[HSE06] L12 ZrPt3 (Pm-3m) (remark: doubtful: it includes the strain energy of another functional's geometry): energy of formation = -1.22 eV per atom [observed: ZrPt3 (P63/mmc): formation enthalpy = -552 kJ/mol (298 K)]
[WC] Li₇O₂Cl₃ (I4/mmm): energy of formation = -1.93 eV per atom
[HSE06] HfNb₂Pt (P4₂/mmc) (remark: doubtful: it includes the strain energy of another functional's geometry): energy of formation = -0.54 eV per atom
[PET-OMAD-S (machine-learned potential)] Ga6AsP2Sb3 (C2/m): energy of formation = -0.03 eV per atom
[PET-MAD-S 1.6 (machine-learned potential)] Ti₄VMo₃C₄ (R3m): energy of formation = -0.56 eV per atom
[PET-OMat-S (machine-learned potential)] Ti₃C (Cmcm): energy of formation = -0.37 eV per atom
[LDA] Sr5Mg3Ge4 (P-43m) (remark: doubtful: it includes the strain energy of another functional's geometry): energy of formation = -0.44 eV per atom
[r2SCAN] SrZnCl₄ (I4₁/a): energy of formation = -2.12 eV per atom
[r2SCAN+rVV10] Hf₂TiSe₃S₃ (P1) (remark: doubtful: it includes the strain energy of another functional's geometry): energy of formation = -1.61 eV per atom
[HSE06] SrAs3 (C2/m): energy of formation = -0.66 eV per atom
[HSE06] BaPd3Ga2 (P6/mmm): energy of formation = -0.89 eV per atom
[vdW-DF-C09] RbMgAuS₂ (Cmme): energy of formation = -1.17 eV per atom
[r2SCAN+D3(BJ)] dipotassium disulfide (KS) (P6₃/mmc): energy of formation = -1.19 eV per atom [observed: K2S2 (P-62m): formation enthalpy = -432 kJ/mol (powder, 298.15 K, National Bureau of Standards selected value from evaluated thermochemical measurements)]
[PET-OMat-S (machine-learned potential)] FePTe (P21/c): energy of formation = -0.38 eV per atom
[rev-vdW-DF2] HfSnS4 (C2/c): energy of formation = -1.08 eV per atom
[PBEsol] Ti₃Cd (P6₃/mmc): energy of formation = 0.03 eV per atom
[r2SCAN-L] Ag₈Al (I4/mmm): energy of formation = -0.01 eV per atom
[PBEsol] B₄NP₃ (P3m1): energy of formation = -0.30 eV per atom
[HSE06+D3(BJ)] Ge₂BiSbSe₆ (R3): energy of formation = -0.32 eV per atom
[HSE06] CaAg₂SnTe₄ (I4̄2m) (remark: doubtful: it includes the strain energy of another functional's geometry): energy of formation = -0.57 eV per atom
[rVV10] Sn3S2Se4 (P3m1): energy of formation = -0.35 eV per atom
[MACE-MPA-0 (machine-learned potential)] InTaO4 (C2/m): energy of formation = -2.49 eV per atom
[PET-OMat-S+D3(BJ) (machine-learned potential)] Hg₄S₂SeTe (Amm2): energy of formation = -0.14 eV per atom
[HSE06] SrCd2Ga2 (I4/mmm) (remark: doubtful: it includes the strain energy of another functional's geometry): energy of formation = -0.35 eV per atom
[rVV10] KPN₂ (Fd3̄m): energy of formation = -0.53 eV per atom
[SCAN] Cu₂ZnSiSeSTe₂ (Cm) (remark: doubtful: it includes the strain energy of another functional's geometry): energy of formation = -0.33 eV per atom
[PET-OMat-S (machine-learned potential)] Co4Ni (I4/m): energy of formation = 0.01 eV per atom
[N12] Pd₂InAl (P4/mmm): energy of formation = -0.71 eV per atom
[BEEF-vdW] Y₃TaO₇ (Cmcm): energy of formation = -3.50 eV per atom
[HSE06] Nb2AgC (R-3m): energy of formation = -0.33 eV per atom
[OFR2] Ti₂PdSb₃ (P4̄m2): energy of formation = -0.43 eV per atom
[r2SCAN] Rb₅NaSOTe (P4mm): energy of formation = -1.13 eV per atom